orthorhombic Mo1 Te8 W3 (space group Imm2, #44), ε = -2.25% along [001], all other strain components zero; rev-vdW-DF2 (remark: doubtful); average electron effective mass: 0.42 m₀
cubic Ca1 Pb3 (space group Pm-3m, #221); AM05; cell volume per atom: 30 Å³/atom; vs expt.: volume = 29.25 Å³/atom (diffraction)